Computed values

When Ir4Bi4TeS3 [R3] is calculated with LDA, the atomic volume is 19.8 Å³ per atom.
When HfTe [P4/nmm] (+1.2% biaxial strain in the (001) plane) is calculated with r²SCAN+D3(BJ), the atomic volume is 24.9 Å³ per atom.
When Ag₂MoTe₄ [I4̄2m, tetragonal] is calculated with r²SCAN+rVV10, the atomic volume is 30.8 Å³ per atom.
When Ti₂SiPTe₂ [P4̄m2, tetragonal] is calculated with optB88-vdW, the atomic volume is 21.0 Å³ per atom.
When Heusler NbCo2Al [Fm-3m] is calculated with GAM, the atomic volume is 13.2 Å³ per atom.
We ran PBEsol on Ca₂ScCu₄Ge₃ [P4̄m2, tetragonal] and found that its atomic volume is 17.6 Å³ per atom.
When Ta2Co3NiSi6 [R3m] (at 3 GPa) is calculated with PET-OMAD-S (machine-learned potential), the atomic volume is 13.5 Å³ per atom.
When Sc₄GeSe₃ [Cmmm, orthorhombic] is calculated with PBEsol, the atomic volume is 19.9 Å³ per atom.
Experimentally, PbCl2 (Pnma) has a volume of 25.91 Å³/atom (diffraction). When cotunnite (PbCl₂) is calculated with WC, the atomic volume is 25.4 Å³ per atom.
When La₆Bi₃PS₂ [C2/m, monoclinic] is calculated with PBEsol, the atomic volume is 30.0 Å³ per atom.
In experiments on unstrained C4H8I4Sn (P-421c), the volume is 19.25 Å³/atom (298 K, diffraction). When C₄H₈I₄Sn [P4̄2₁c, tetragonal] (+1% biaxial strain in the (110) plane) is calculated with optPBE-vdW, the atomic volume is 19.9 Å³ per atom.
When MgLa₃N [Pmmm, orthorhombic] (-2% biaxial strain in the (010) plane) is calculated with r2SCAN, the atomic volume is 27.4 Å³ per atom.
We ran r²SCAN+rVV10 on TiSnPt₂S₈ [P2/m, monoclinic] and found that its atomic volume is 20.1 Å³ per atom.
We ran r2SCAN on Cd4CuO5 [R3m] (at 8 GPa) and found that its atomic volume is 14.4 Å³ per atom.
When TlSb₂Se [P1̄, triclinic] is calculated with r2SCAN, the atomic volume is 34.2 Å³ per atom.
We ran PET-MAD-S 1.6 (machine-learned potential) on K₃Ca₂F₇ [I4/mmm, tetragonal] and found that its atomic volume is 17.8 Å³ per atom.